compound, symmetry, system, method, remark, result, measured
cubic GeRh2V, Fm-3m, -, r²SCAN, -, largest atomic magnetic moment 1.74 μB; saturation magnetic polarisation J_s 0.62 T; modulus of the electron spin polarization P(E_F) 74 %; energy of the lowest non-ferromagnetic order relative to the ferromagnetic state 25.4 meV per magnetic atom, -
monoclinic CoTaTe2, P2_1/c, -, r2SCAN+rVV10, -, mass density 9.00 g/cm3; E_coh 4.89 eV per atom; DOS at E_F 0.21 per eV per atom, -
ThCr2Si2-type BaP2Zn2, -, -, GGA-PBE, -, mean atomic volume 21.5 Å³ per atom, volume = 21.37 Å³/atom (diffraction)
hexagonal Al3C3NSc2, P6_3/mmc, -, GGA-PBE, -, mean atomic volume 11.7 Å³ per atom, -
monoclinic CoLa2O6Sn, P2_1/c, -, r2SCAN+U, -, largest atomic magnetic moment 2.62 μB; saturation magnetic polarisation J_s 0.00 T; energy of the lowest non-ferromagnetic order relative to the ferromagnetic state -5 meV per magnetic atom, -
rhombohedral Hf3In, R3m, -, r²SCAN, -, mean atomic volume 22.4 Å³ per atom, -
trigonal manganese antimonate, P-31m, -, r2SCAN+U+rVV10, -, mass density 6.03 g/cm3; formation energy with respect to competing phases 30 meV atom⁻¹, -
Mg2Pt, P-62m, -, r²SCAN, -, mean atomic volume 18.1 Å³ per atom, -
rhombohedral CCr2F2, R3m, -, r2SCAN+rVV10, -, ΔE_f -1.55 eV per atom, -
Zr2SBr2, R-3m, -, r2SCAN+D3, -, magnetic moment 0.00 Bohr magnetons per atom, -
SrFe2S3, Pm, -, r²SCAN, -, mass density 3.75 g/cm3; formation energy with respect to competing phases 41 meV atom⁻¹; E_coh 4.48 eV per atom, -
monoclinic BiLaO6Ra2, C2/m, -, r²SCAN, -, magnetic moment 0.00 Bohr magnetons per atom, -
trigonal CaCl4Ge2, P-3m1, -, r²SCAN, -, ΔE_f -1.53 eV per atom, -
monoclinic Ag2F9Rb2, Cm, -, r²SCAN, the magnetic order is undecided, magnetic moment 0.08 Bohr magnetons per atom, -
cubic manganese dioxide, Pa-3, -, r2SCAN+U, -, largest atomic magnetic moment 4.23 μB; saturation magnetic polarisation J_s 0.00 T; energy of the lowest non-ferromagnetic order relative to the ferromagnetic state -46 meV per magnetic atom, "MnO2 (rutile, P42/mnm): ordered moment = 2.34 μB (for Mn, neutron scattering)"
triclinic Ag4O7P2, P1, -, r²SCAN, -, mean atomic volume 13.7 Å³ per atom, -
orthorhombic Br5Hg3I, Cmc2_1, -, r2SCAN+rVV10, -, mass density 6.33 g/cm3; formation energy with respect to competing phases 2 meV atom⁻¹; E_coh 1.74 eV per atom, -
monoclinic C3H3S2I, P2_1/m, -, r2SCAN+D4, -, mean atomic volume 17.1 Å³ per atom, -
trigonal Br6MoY, P321, -, r2SCAN+D4, -, magnetic moment 0.00 Bohr magnetons per atom, -
tetragonal BaMo2O6Sr, P4/mmm, "double counting: following, kelvin: 600", "PBEsol+DMFT at 600 K, paramagnetic", -, "E_g (DMFT, paramagnetic) 0.0 eV; correlation-induced mass enhancement calculated with DMFT 1.6; DMFT electronic specific heat coefficient per formula unit 16.6 mJ/(mol K²); largest screened local moment along one axis from paramagnetic DMFT 0.6 μB; largest unscreened (instantaneous) local moment along one axis within DMFT 1.80 μB", -
Hf5Ge3, P63/mcm, -, r²SCAN, -, ΔE_f -0.74 eV per atom, -
tetragonal Ag2BaGeS4, I-42m, "temperature: 300, doping: 20", r²SCAN, -, "electron m*_cond at n = 10²⁰ cm⁻³ and 300 K 0.30 m_e; complexity factor (n-type, 10²⁰ carriers/cm³, 300 K) 0.8; n-type PF_max (best axis, 300 K, τ = 10 fs) 2.4 μW/(cm K²); transport effective mass of holes for p = 10²⁰ cm⁻³ at room temperature 0.62 m_e; Fermi surface complexity factor at room temperature for a hole concentration of 10²⁰ cm⁻³ 0.9; doping-optimized p-type power factor along the most favorable axis at room temperature for a 10 fs scattering time 3.8 μW/(cm K²)", -
monoclinic BeGeO4Sr, Cc, -, r²SCAN, -, magnetic moment 0.00 Bohr magnetons per atom, -
rhombohedral BaF6Li2Pb, R3, -, GGA-PBEsol, -, magnetic moment 0.00 Bohr magnetons per atom, -